Simulation summary

Compound & Space group & System & Method & Remark & Result & experiment \\
\hline
Mg$_{2}$Ga$_{2}$Sb$_{2}$TeSe & Pm & - & r2SCAN+rVV10 & - & bulk modulus K 48 GPa & - \\
LiAgSc$_{2}$S$_{4}$ & Imma & - & r2SCAN+rVV10 & - & formation energy per atom -1.72 eV per atom & - \\
TaOBr$_{2}$ & Pmmn & - & vdW-DF-cx & - & formation energy per atom -1.63 eV per atom & - \\
Mg$_{2}$Re$_{2}$Te$_{5}$ & R-3 & - & r2SCAN & - & volume 35.9 Å3/atom & - \\
K$_{2}$Hf$_{3}$O$_{6}$(O$_{2}$) & C2/m & - & HSE06, of the electrons alone, at long wavelengths & - & linear birefringence 0.135; optical refractive index 1.678 & - \\
Sc$_{4}$ZrN$_{5}$ & I4/m & - & r2SCAN & - & shear modulus of elasticity 174 GPa; Young's modulus E 414 GPa & - \\
Hf$_{2}$TiN$_{3}$ & I4/mmm & - & r2SCAN & - & volume 11.0 Å3/atom & - \\
CsNdO2 & P63/mmc & - & r2SCAN+rVV10 & - & volume 19.9 Å3/atom & volume = 20.03 Å³/atom (diffraction) \\
PbHgO3 & P63/mmc & - & r2SCAN & - & volume 21.8 Å3/atom & - \\
ZnIn$_{2}$SnAs$_{4}$ & I-4 & - & r2SCAN+rVV10 & - & formation energy per atom -0.30 eV per atom & - \\
Bi$_{2}$Nb$_{9}$O$_{7}$ & I4mm & - & r2SCAN & - & energy relative to competing phases 76 meV per atom; total density of states (TDOS) at E$_{F}$ 0.39 per eV per atom & - \\
Ba$_{7}$Bi$_{8}$O$_{24}$ & R32 & - & r2SCAN & - & formation energy per atom -1.87 eV per atom & - \\
Hg$_{2}$SeS & Pna2$_{1}$ & - & r2SCAN & - & magnetic moment 0.00 Bohr magnetons per atom & - \\
YTa$_{2}$O$_{5}$N & Pna2$_{1}$ & - & HSEsol & - & formation energy per atom -2.99 eV per atom & - \\
PtSnO$_{4}$ & Pnma & - & HSE06 & - & calculated energy gap 3.14 eV & - \\
CaHf4TiCo4PtSb6 & P3m1 & temperature: 300 & HSE06 & k-mesh untested & κ$_{L}$ along the highest-κ$_{L}$ direction (BTE, HSE06, 300 K) 8.25 W m-1 K-1; κ$_{L}$,avg (300 K, isotopically pure, BTE, HSE06) 6.37 W m-1 K-1; κ$_{L}$ along a at 300 K (HSE06, BTE) 8.25 W m-1 K-1; b-axis lattice thermal conductivity at 300 K (HSE06, phonon BTE) 8.25 W m-1 K-1; κ$_{L}$,c (300 K, BTE, HSE06) 2.42 W m-1 K-1 & - \\